DFT results

At the linear response in r²SCAN level, CuS2 (Pa-3) shows a λ of 0.51. In the lab, CuS2 (Pa-3) shows an electron–phonon coupling constant of 0.47 (by McMillan's formula, from Tc and the Debye temperature). According to r2SCAN, ZrNb₂C₂ (zirconium niobium carbide) (R3̄m) (spin-orbit: if heavy) has an electrical resistivity due to phonon scattering at 300 K in the direction of highest conductivity (r²SCAN plus any spin-orbit coupling correction) of 16.98 μΩ-cm, a maximum-to-minimum directional resistivity ratio from r2SCAN with any spin-orbit coupling correction of 1.24, a ρ_ph(77 K) from Ziman's formula (r2SCAN, with any SOC correction) of 1.54 μΩ-cm, a temperature coefficient of the phonon-limited resistivity at 300 K of 0.459 % per K, a r2SCAN Drude scattering time τ of electrons at 300 K, including any SOC correction of 20.2 fs and a r2SCAN plasma energy including any spin-orbit correction of 3.65 eV. According to r²SCAN+D4, AuGeTe (Pmn21) has a total magnetic moment per atom of 0.0 μB/atom. According to r2SCAN, Sc5Ga2Sb2 (Cmce) has an elastic shear modulus of 43 GPa and a Young's modulus of elasticity of 110 GPa. At the a learned potential, quasi-harmonic to first order, on a structure that the potential relaxed and DFT didn't level, YS (yttrium monosulphide) (Fm3̄m) shows an α_c (300 K, MLIP) of 10.7 ×10⁻⁶ K⁻¹. At the an optimally tuned hybrid (PBE-based, with a spin-orbit correction) level, CaMg₂As₂ (calcium magnesium arsenide) (P3̄m1) shows a calculated smallest vertical gap minus fundamental gap at the optimally tuned hybrid level of 0.53 eV. According to r2SCAN, intermetallic CaAu₄Al₂ (I4/mmm) has a bulk modulus B of 115 GPa. At the HSE06 level, AlCuSeS (I2₁2₁2₁) shows a HSE06 lattice thermal conductivity in the a direction at 300 K from the phonon BTE of 4.99 W/(m K), a κ_L along b at 300 K (BTE, HSE06) of 4.63 W/(m K), a component of the lattice thermal conductivity tensor along c at 300 K (DFT-HSE06, BTE) of 5.09 W/(m K), a phonon MFP at 50% of cumulative κ_L at 300 K from the HSE06 Boltzmann transport equation of 141.2 nm, a κ_L,avg (300 K, isotopically pure, BTE, HSE06) of 4.94 W/(m K) and a HSE06-BTE ratio of four-phonon to total scattering for heat-conducting modes at T = 300 K of 13.9 %. At the HSE06 level, Sr₂MgWO₆ (strontium magnesium tungstate) (I4/m) shows a calculated minimum direct band gap of 4.58 eV, a mass per unit volume of 6.45 g/cm³ and a decomposition energy (negative if stable) of -46 meV/atom. As measured, Sr2MgWO6 (I4/m) has an optical gap of 3.6 eV (onset of absorption, approximate). According to r2SCAN, ZrTi₃C₄ (zirconium titanium carbide) (Cmmm) has a bulk modulus B of 250 GPa. At the r2SCAN level, BiScO3 (C2/c) shows an elastic shear modulus of 62 GPa and a Young's modulus of elasticity of 153 GPa. According to r2SCAN, Na2NbF6 (P42/mnm) has a mean atomic volume of 14 Å³ per atom. When it is measured, the volume is 14.51 Å³/atom (diffraction).